MgZn<sub>4</sub>O<sub>5</sub> (space group Cm, #8), (100)-plane biaxial strain: +1% / HSE06@PBE / theoretical bandgap energy 2.86 eV [experiment: Mg0.2Zn0.8O (wurtzite, P63mc): band gap = 3.58 eV (film, 300 K, UV-Vis transmittance and reflectance)]
Hf<sub>2</sub>Si<sub>2</sub>PBr (space group P4mm, #99) / DFT (PBE) / elastic stiffness coefficient c<sub>44</sub> 76.86 GPa
calcite-type nickel carbonate, (0001)-plane biaxial strain: +0.5% / DFT (r2SCAN) / length of lattice vector a 4.620 Å / lattice parameter c 14.55 Å / crystal density 4.398 g/cm^3 / mean nearest-neighbour distance 1.447 Å / d<sub>min</sub>(C–first shell) 1.291 Å / maximum first-shell C–neighbour separation r<sub>max</sub> 1.291 Å [experiment: unstrained NiCO3 (calcite type, R-3c): a = 4.598, c = 14.723 Å (299 K, X-ray diffraction), density = 4.3886 g/cm³ (299 K, X-ray)]
wurtzite AlSb (space group P63mc), +4.5% shear strain between [1-100] and [0001] / DFT-LDA / strain energy E<sub>s</sub> 4.233 meV atom⁻¹ / shear component of the stress tensor 1.058 GPa
PtNi<sub>3</sub>Si<sub>4</sub> (space group R3, #146) / DFT (PBE) / D(E) averaged from about 0.2 eV below to about 0.2 eV above E<sub>F</sub> 0.383 states/eV per atom
SrSc<sub>2</sub>PbO<sub>6</sub> (space group P4/mmm, #123) / DFT (PBEsol) / D(E) averaged from about 0.2 eV below to about 0.2 eV above E<sub>F</sub> 0.972 states/eV per atom
purple plague (Al2Au) (space group Fm-3m) / BLYP (remark: without LO-TO splitting) / ω<sub>max</sub>(Γ) 232 cm⁻¹
AgCu<sub>2</sub>Al (space group Fm-3m, #225) / DFT (PBEsol) / average volume per atom 13.5 A^3/atom
Ga4Se3S (space group Pm) / PBE+D3(BJ) / bulk modulus 32 GPa
LiAuS (space group Fddd, #70), (100)-plane biaxial strain: +2% / PET-OMat-S+D3(BJ) (machine-learned potential) / average volume per atom 18.4 A^3/atom [experiment: unstrained LiAuS (Fddd): volume = 18.69 Å³/atom (153 K, diffraction)]
Ni (nickel), AFM stacking of FM (001) layers / DFT (PBEsol) (remark: doubtful: the average over energy may be far from the value at the Fermi level itself, and can even change the other way) / D(E) averaged from about 0.4 eV below to about 0.4 eV above E<sub>F</sub> 2.116 states/eV per atom
GeS (space group P63mc) / DFT (r2SCAN) / total energy with respect to the NaCl-type structure 124.0 meV atom⁻¹
KNiN3O9 (space group P-6c2) / PBE+U / length of lattice vector a 7.099 Å / lattice parameter c 9.100 Å
IrInP (space group F-43m), on the lattice of IrInAs / TPSS / theoretical bandgap energy 0.00 eV
MoSeTe (space group P-6m2, #187), (0001)-plane biaxial strain: -1% / rev-vdW-DF2 / (0001) out-of-plane strain 0.523 %
LiZrAu<sub>2</sub> (space group Fm-3m, #225), P = 2 GPa / DFT (PBE) / D(E) averaged from about 0.2 eV below to about 0.2 eV above E<sub>F</sub> 0.687 states/eV per atom / average band velocity magnitude at E<sub>F</sub> 4.914 10⁵ m/s
rutile (titanium dioxide), (001)-plane biaxial strain: -0.75% / DFT (PBE) / strain energy E<sub>s</sub> 1.448 meV atom⁻¹ / average in-plane stress (σ<sub>xx</sub> + σ<sub>yy</sub>)/2 (tensile > 0) -2.590 GPa
In<sub>5</sub>P<sub>2</sub>As<sub>2</sub>Sb (space group R3m, #160) / LAK (remark: doubtful: it includes the strain energy of another functional's geometry) / ΔH<sub>f</sub> -0.38 eV/atom
ZrVSi<sub>2</sub> (space group Pmmm, #47), cell parameters taken from TiVSi<sub>2</sub> / DFT (PBE) / bulk modulus 212 GPa
Hf3TiN4 (space group Pm-3m) / SevenNet-l3i5 (machine-learned potential) / ΔH<sub>f</sub> -1.77 eV/atom
Li<sub>2</sub>SbNbO<sub>6</sub> (space group P4/mmm, #123) / SCAN (remark: doubtful: it includes the strain energy of another functional's geometry) / ΔH<sub>f</sub> -2.18 eV/atom
Ti<sub>3</sub>NiSi<sub>4</sub> (space group Pm, #6) / DFT (PBE) / length of lattice vector a 4.967 Å / cell length b 3.831 Å / lattice parameter c 6.109 Å / crystal density 4.590 g/cm^3 / mean nearest-neighbour distance 2.439 Å / lattice parameter β (conventional cell) 101.7 deg
wurtzite ZnSe (space group P63mc), -3% biaxial strain in the (0001) plane / DFT (PBE) / (0001) out-of-plane strain 1.807 %
LaScO<sub>3</sub> (lanthanum scandate) (space group P3m1, #156) / DFT (PBE) / theoretical E<sub>g</sub> (direct) 3.648 eV [experiment: LaScO3 (Pnma): band gap = 6.0 eV (onset of optical conductivity)]
Li<sub>6</sub>CdCl<sub>8</sub> (space group Fm-3m, #225) / MACE-MPA-0 (machine-learned potential) / average volume per atom 19.1 A^3/atom
Ni3Pd (space group Pmmn) / DFT (PBE) / DOS spin polarization near E<sub>F</sub> -83.03 % / maximum local spin moment 0.788 μ_B / relative energy E<sub>rel</sub> (reference: Fm-3m structure) -73.36 meV atom⁻¹
Nb<sub>2</sub>WMoS<sub>8</sub> (space group P3m1, #156), (0001)-plane biaxial strain: +2% / r²SCAN+D3(BJ) (remark: doubtful) / D(E) averaged from about 0.4 eV below to about 0.4 eV above E<sub>F</sub> 0.350 states/eV per atom
Ir<sub>5</sub>Co<sub>3</sub>Al<sub>8</sub> (space group Pmmm, #47) / SevenNet-l3i5 (machine-learned potential) / ΔH<sub>f</sub> -0.85 eV/atom
Hg<sub>4</sub>SeTe<sub>2</sub>S (space group Aem2, #39), (001)-plane biaxial strain: -0.75% / DFT (PBEsol) / theoretical bandgap energy 0.00 eV
InSbTe<sub>4</sub> (space group Cmmm, #65) / DFT (PBEsol) / crystal density 5.944 g/cm^3 / mean nearest-neighbour distance 2.917 Å / length of lattice vector a 9.662 Å / cell length b 9.781 Å / lattice parameter c 4.417 Å / average of the 3 shortest interatomic distances from the Te site 2.931 Å
InAl<sub>2</sub>GaPAs<sub>3</sub> (space group Pm, #6), biaxially strained by +1.5% in the (001) plane, cell otherwise fixed / DFT (PBEsol) (remark: doubtful) / direction-averaged hole mass m<sub>h</sub> (harmonic mean) 0.148 m_e
Hf2MoNbN4 (space group P-6m2) / PET-MAD-S 1.6 (machine-learned potential) / lowest zone-centre optic mode frequency (negative when imaginary) 88.16 cm⁻¹